compound & symmetry & system & method & remark & result & observed \\
\hline
Pd$_{4}$W & I4/mmm & - & PBEsol+SOC & doubtful & D(E) averaged from about 0.2 eV below to about 0.2 eV above E$_{F}$ 1.027 states/eV per atom & - \\
I$_{4}$KPbTl & Cm & - & PET-OMat-S (machine-learned potential) & - & B$_{0}$ 10 GPa & - \\
CuRhScSi & F$\bar{4}$3m & - & DFT (LDA) & - & formation energy -0.66 eV/atom & - \\
cubic AsB & F$\bar{4}$3m & -1% uniaxial deformation along [001] & DSH & - & theoretical minimum direct band gap 4.050 eV & unstrained AsB (zinc blende, F-43m): smallest direct gap = 4.12 eV (300 K, spectroscopic ellipsometry) \\
1T-PtSe2 & P-3m1 & +1.5% uniaxial strain along [11-20], other dimensions held & r²SCAN+D3(BJ) & - & lowest zone-center optical phonon frequency (negative if imaginary) 173.0 1/cm & - \\
AsGa$_{4}$P$_{2}$Sb & I$\bar{4}$2m & - & revM11 & - & theoretical bandgap energy 5.36 eV & - \\
3R-Se$_{2}$Ta & R3m & 2 GPa & HSE06+D3(BJ) & - & theoretical bandgap energy 0.00 eV & Se2Ta (R3m) at ambient pressure: band gap = 0 eV (a metal, no gap) \\
Ag$_{2}$PbS$_{2}$Se$_{2}$Si & Fmm2 & - & PET-OMAD-S (machine-learned potential) & without LO-TO splitting & highest Γ-point phonon frequency 489 1/cm & - \\
CNVZr & P4/nmm & - & DFT-PBEsol & - & D(E) averaged from about 0.2 eV below to about 0.2 eV above E$_{F}$ 0.473 states/eV per atom; VRH shear modulus G 161.3 GPa; Hill Young's modulus E$_{H}$ 401.9 GPa; elastic constant C$_{11}$ 528.3 GPa; elastic constant C$_{12}$ 210.1 GPa; elastic constant C$_{13}$ 133.1 GPa & - \\
In$_{3}$LiSb$_{2}$Te$_{2}$ & P$\bar{4}$m2 & - & r²SCAN+SOC & - & effective mass of electrons 0.05 m_0 & - \\
Ir$_{2}$ZnZr & P4/mmm & biaxial ε$_{∥}$ = +0.75%, (110) plane & DFT-HSE06 & - & lowest zone-center optical phonon frequency (negative if imaginary) 131.6 1/cm & - \\
AuF$_{5}$Sr & P$\bar{1}$ & - & DFT-HSE06 & without LO-TO splitting & highest Γ-point phonon frequency 606 1/cm & - \\
KLiWO4 & I-4 & - & evGW0@PBEsol & - & theoretical bandgap energy 7.48 eV & - \\
AlCu$_{2}$Ru & F$\bar{4}$3m & - & DFT-r2SCAN & - & unit-cell edge length a 5.856 Å; calculated density 8.439 g cm⁻³; ⟨d$_{NN}$⟩ 2.536 Å & - \\
O$_{2}$Ru$_{2}$S$_{4}$Sr & C2 & +2% biaxial strain in (001), no Poisson relaxation & DFT-r2SCAN & - & lowest zone-center optical phonon frequency (negative if imaginary) 51.53 1/cm & - \\
Cs$_{2}$GeTe$_{4}$Zn & I$\bar{4}$2m & - & DD-r²SCANH & - & theoretical bandgap energy 1.94 eV & - \\
Co$_{8}$Ru & I4/mmm & - & MACE-MPA-0 (machine-learned potential) & - & B$_{0}$ 201 GPa & - \\
CdLi$_{2}$Se$_{4}$Si & I$\bar{4}$ & -2.4% [100] uniaxial strain, lateral dimensions fixed & PET-OMat-S (machine-learned potential) & without LO-TO splitting & highest Γ-point phonon frequency 403 1/cm & - \\
AlIn$_{3}$Mg$_{2}$O$_{8}$ & R$\bar{3}$m & - & evGW0@PBEsol & - & theoretical bandgap energy 4.09 eV & - \\
BiIn$_{4}$Sb$_{3}$ & I4mm & 0.5 GPa & DFT-PBEsol & doubtful: it relaxed to a cell whose proportions differ from the given one's by over 8% & V/N 27.7 Å³/atom & - \\
Ni$_{2}$Ta & Fd$\bar{3}$m & - & r²SCAN+rVV10 & - & formation energy -0.22 eV/atom & - \\
MoS$_{2}$Se$_{2}$Sn & P$\bar{6}$m2 & - & rVV10 & doubtful: it relaxed to a cell whose proportions differ from the given one's by over 8%; without LO-TO splitting & highest Γ-point phonon frequency 407 1/cm & - \\
ordered BaS$_{0.25}$Se$_{0.75}$ & Cmmm & - & B1WC & - & theoretical bandgap energy 2.91 eV & - \\
Pb$_{3}$S$_{2}$Se & I4/mmm & - & DFT-r2SCAN & - & directional harmonic mean hole mass ⟨1/m$_{h}$*⟩⁻¹ 0.149 m_0 & - \\